Simulation summary

1. InGaZnO4 (amorphous, low density, 4.75 g/cm³), O atom (bonded to 1 In, 1 Ga and 1 Zn; 3.17 Å from the defect) at an O vacancy holding two H (charge 0; as two H on metals; the missing O was bonded to 2 In, 1 Ga and 1 Zn; nearest metals In at 2.0 Å, Ga at 2.3 Å, In at 2.5 Å, Zn at 2.5 Å and Zn at 3.4 Å): HSE06 on r2SCAN geometries (remark: such values missed their lab check; a learned potential made the glass) ¹⁷O quadrupole coupling constant (C_Q) 6.43 MHz
2. CH2C(O)CHCHCHC* → CH2C(O)CCHCHC* + H* on Rh(211): rev-vdW-DF2 stretched C-H bond length in the TS geometry (bond breaking) 1.67 Å, rigid-slab imaginary frequency at the first-order saddle point, given as a positive number 774 cm-1, net adsorbate charge at the transition state from Bader analysis -0.93 e, change in forward activation energy on including zero-point energy -0.16 eV
3. perovskite compound GdScO3, (001)-oriented film under 0% biaxial strain, Pnma phase, pseudocubic axes with a ≤ b: GGA-PBEsol (remark: not checked against measurements; functionals give different space groups) unit cell parameter a 3.939 Å, b-axis length 3.939 Å, cell parameter along the c axis 3.942 Å, V_f.u. 61.08 Å3, mean angle subtended at a shared anion by adjacent octahedral cations 141.0 degrees, largest departure of a unit-cell angle from 90° 2.9 degrees
4. V_O + H near the interface of a-HfO2 on a-InGa3Zn2O8, z = 2.5 Å into amorphous InGa3Zn2O8, with z = 0 at interface 1: HSE (remark: one site in one model; one charge is only metastable; the glass itself may hold the carrier; the passivant doesn't stay bonded at the defect; includes a wider rearrangement of the stack; this method missed its lab check) defect level (+3/+1) above E_V of a-InGa3Zn2O8 3.07 eV
5. non-crystalline In–Ga–Zn oxide with [In]:[Ga]:[Zn] = 2:1:1, In atom (neighbours O at 2.06, 2.14, 2.21 and 2.30 Å; H at 1.78 Å; nearest metal In at 3.14 Å; 1.78 Å from the defect) at an O vacancy holding one H (charge -1; as H on metal; the missing O was bonded to 3 In and 1 Zn; nearest metals In at 2.0 Å, In at 2.1 Å, Zn at 2.3 Å, In at 2.5 Å and Zn at 3.3 Å): r²SCAN (remark: not checked against measurements; a learned potential made the glass; it may ionize in a larger cell; metals trap two of the electrons, and in HSE06 such forms are almost never as stable as charge +1; includes a lasting rearrangement of the glass; without the cell's charged background, about 0.2 eV higher per unit of positive charge; with the core hole its sign may differ) initial-state In 1s core-level binding energy shift relative to the In average in the defect-free film 0.18 eV, initial-state indium 1s core-electron binding energy minus that of the same atom without the defect 0.28 eV
6. amorphous Al2O3 with 7.2 OH per 100 Å² of surface, reaction O-[C4H12NSi]* + MoO2Cl2 → O-MoOCl2(O[C4H12NSi])* at a full inhibitor layer of bis(dimethylamino)dimethylsilane (bound by SiMe2(NMe2)2 + H* → SiC4H12N* + C2H7N; 1.8 per nm²), less one molecule per cell,, cell footprint 1.11 nm², gas pressure set to 10 Pa: transition-state theory on optB88-vdW//r2SCAN+rVV10 (remark: not checked against measurements; an unconfirmed saddle; one patch of a glass that a learned potential made; other bonds change too; the product can fall back, so it assumes a further step that takes 1 s; the slab has a lower form; with estimated vibrations) log10 of the net rate per site in s⁻¹ at 250 °C, ignoring competing reactions -3.4, log10 of the net rate per site in s⁻¹ at 400 °C, ignoring competing reactions -5.6, log10 of the net rate per site in s⁻¹ at 550 °C, ignoring competing reactions -7.1
7. Si0.75Ge0.25(001) 2×1 surface with spectator H adatoms away from the reaction site, its in-plane lattice fixed to that of Si (−1.0% strain), reaction Si2H6(g) → SiH3* + SiH3* (dissociative adsorption) at the two atoms of one dimer (bare Si and bare Si), in-plane supercell area 2.36 nm²: transition-state theory on r2SCAN+rVV10 (remark: this method missed its lab check on barriers; one random arrangement of the alloy) log₁₀ of the rate of crossing the barrier from the gas, per free site, in s⁻¹, at p = 1 Torr and T = 400 °C 1.1, log₁₀ of the rate of crossing the barrier from the gas, per free site, in s⁻¹, at p = 1 Torr and T = 600 °C 1.4, log₁₀ of the rate of crossing the barrier from the gas, per free site, in s⁻¹, at p = 1 Torr and T = 800 °C 1.6, log₁₀ of the rate of crossing the barrier from the gas, per free site, in s⁻¹, at p = 1 Torr and T = 1000 °C 1.8, log₁₀ of the first-order rate constant for reaction from the adsorbed state, in s⁻¹, at 400 °C 9.0, log₁₀ of the first-order rate constant for reaction from the adsorbed state, in s⁻¹, at 600 °C 9.9
8. reaction Al(acac)I2* → AlI2* + acac* on Al-terminated θ-CuAl2(001), acac: acetylacetonate: RPBE//rev-vdW-DF2 (remark: this method puts whole depositions too far uphill; an adsorbate has partly split; the surface itself rearranges) reaction energy for separately adsorbed reactants and products 0.01 eV
9. Ru(0001) with 4.0 Br per nm² on its terrace, etch step *RuBr + *Br → RuBr2(g) (the Ru is an adatom, and takes Br from the terrace), 1.01 nm² cell: r2SCAN+rVV10 (remark: not checked against measurements; a higher saddle may lie on the way; the open-shell product is less sure) overall barrier height with desorption, max(E_j − E_i) for state j after state i 5.16 eV
10. a single Cu adatom on bare Si(100), with buckled dimers (p(2×2)): GGA-PBEsol (remark: the same calculation in r2SCAN+rVV10 missed its lab check on barriers; the search for paths was incomplete; the adatom is metastable, as it's lower once it enters or rearranges the surface; it may sink or react before it hops) E_d (hopping, easiest direction) 0.622 eV, hopping diffusion barrier along the second easiest direction 0.689 eV
11. 1H-CaAlSi: r²SCAN unit-cell parameter a 4.192 Å, unit-cell edge length c 4.397 Å [expt.: a = 4.196, c = 4.414 Å (hexagonal 1H, flat AlSi planes, single crystal, synchrotron x-ray and neutron diffraction)]
12. polar orthorhombic (Pca21) HfO2 with Ni on 3.12% of the cation sites and compensating vacancies on 1.56% of the O sites, fully relaxed (zero stress), one Hf31NiO63 SQS realization, single ferroelectric domain, Voigt axes 1 ∥ long lattice vector and 3 ∥ P counted from fluorite: r²SCAN (remark: not checked against measurements) elastic modulus C11 365 GPa, elastic modulus C22 398 GPa, elastic modulus C33 400 GPa, elastic modulus C23 130 GPa, elastic modulus C13 108 GPa, elastic modulus C12 139 GPa
13. formation of Si(OH)3(NH2) and Si(OH)4 from NH3 and Si(OH)3(OSi(OH)3) in an aqueous medium, in pure water, 1 M undissociated molecules, continuum solvation only: ωB97M-V/C-PCM//B3LYP-D4 (remark: checked against only a few measurements) reaction Gibbs energy Δ_rG at 25 °C 51.0 kJ mol⁻¹
14. reaction HfCl(OH)(g) → HfCl(g) + OH(g): B2GP-PLYP-D3(BJ)//ωB97X-D3(BJ) (remark: not checked against measurements; the spin-orbit correction may lower a closed shell slightly too much; spin-contaminated) bond dissociation energy at 0 K 5.84 eV
15. RuAl in Pm-3m, interstitial Cl: r2SCAN + defect scattering theory (remark: not checked against measurements) residual resistivity increase per at.% of defects, dilute limit 5.22 μΩ cm per at.%
16. amorphous SiO2 with 1.4 free OH per nm², etch step (*O)3Si(OH) + HF(g) → (*O)2SiF(OH) + *OH (HF breaking the Si-O back bond, with a neighbouring group of the surface as the proton's relay), at the Si that starts bonded to O at 1.62, O at 1.64, O at 1.64 and O at 1.66 Å, whose 1.64 Å bond breaks, 1.45 nm² cell: r2SCAN+rVV10 (remark: one patch of a glass that a learned potential made; one site of one small amorphous model; other bonds change too; the product has a lower form; the surface is metastable, as it has a lower form) Δμ_⊥ per cell (initial surface → adsorbed products, outward positive) 0.00 e Å
17. polar orthorhombic (Pca21) ZrO2 with Zn on 3.12% of the cation sites and compensating vacancies on 1.56% of the O sites, single-domain (111) epitaxial film at +2% in-plane biaxial strain, single Zr31ZnO63 SQS, 1 ∥ long axis, 3 ∥ polarization defined relative to the fluorite phase: LDA (remark: not checked against measurements) elastic modulus C44 68 GPa, elastic modulus C55 61 GPa, elastic modulus C66 93 GPa
18. isolated neutral Cl–Hg atom pair, most stable electronic state found, plus sign indicates excess positive charge on the Hg side: scalar-relativistic r2SCAN permanent dipole moment (PDM) at R = 1.3 Å -0.21 D, permanent dipole moment (PDM) at R = 1.4 Å -0.25 D, permanent dipole moment (PDM) at R = 1.5 Å -0.19 D, permanent dipole moment (PDM) at R = 1.6 Å -0.04 D, permanent dipole moment (PDM) at R = 1.8 Å 0.49 D, permanent dipole moment (PDM) at R = 2 Å 1.21 D
19. reactant complex of the gas-phase reaction Mo(cyclo[CH2CHCHCHCHCHCH])(CO)2 + C6H5OH → MoH(cyclo[CH2CHCHCHCHCHCH])(OC6H5)(CO)2, singlet; second reactant: a molecular model of a phenolic hydroxyl; surface modeled: an oxidised carbon mask, or a resist: r2SCAN-D4//ωB97X-D3(BJ) (remark: not checked against measurements) ΔH(298 K) relative to separated reactants -83.2 kJ mol⁻¹
20. dissociative ionization of gaseous ScCl3(C2H4) into ScCl2(C2H4) + Cl⁺ + 2 e⁻ by electron impact: B2GP-PLYP-D3(BJ)//ωB97X-D3(BJ) (remark: not checked against measurements) thermodynamic energy threshold E_thr at 0 K 17.51 eV
21. polar orthorhombic (Pca21) Hf0.5Zr0.5O2 with Mg on 3.12% of the cation sites and compensating vacancies on 1.56% of the O sites, (001) layer, -1% biaxial strain, one quasi-random Zr16Hf15MgO63 structure, lowest polarization-inversion path found with no constraint on the path, 32 formula units: GGA-PBEsol (remark: not checked against measurements; the path passes a structure below both polar states) activation barrier for ferroelectric switching 30.6 meV per formula unit
22. amorphous HfO2 with 6.7 OH per 100 Å² of surface, reaction O-H* + Hf(MeCp)2Me(OMe) → O-Hf(MeCp)2(OMe)* + CH4 (Hf(MeCp)2Me(OMe) = methoxo(methyl)bis(methylcyclopentadienyl)hafnium) at a full inhibitor layer of aniline (bound by aniline + OH* → C6H6N* + H2O; 4.2 per nm²), in-plane cell area 1.19 nm²: rev-vdW-DF2//r2SCAN+rVV10 (remark: not checked against measurements; a surface atom is drawn up, over an unknown barrier; from a constrained structure, not a true saddle; one patch of a glass that a learned potential made) transition-state energy relative to the separated reactants 2.88 eV, activation energy E_a referenced to the adsorbed state 3.57 eV, increase in TS energy caused by the inhibitor, relative to the uninhibited surface, each at its best site 3.28 eV
23. (0001) surface of β-Si3N4 with 6.0 OH and 6.0 NH groups per square nanometre, reaction O-H* + Ru(EtCp)(dmpd) → O-Ru(dmpd)* + EtCpH (Ru(EtCp)(dmpd) = (2,4-dimethylpentadienyl)(ethylcyclopentadienyl)ruthenium), in-plane cell area 1.50 nm²: r2SCAN+rVV10 (remark: the slab has a lower form) partial charge of the reacting O atom at the transition state from Bader analysis -1.56 e, partial charge of the reacting H atom at the transition state from Bader analysis 0.14 e, partial charge of the reacting Ru atom at the transition state from Bader analysis 0.83 e
24. perovskite compound SrZrO3, -1% biaxially strained (001) film, P21/m structure, pseudo-cubic axes a ≤ b, single-domain fixed-strain response at 0 K: LDA (remark: not checked against measurements) mean static relative permittivity 30.3, zero-frequency dielectric constant for E ⊥ film plane 33.2, static dielectric constant along a 26.8, static dielectric constant along b 30.9, zero-frequency relative permittivity for E ∥ c 33.2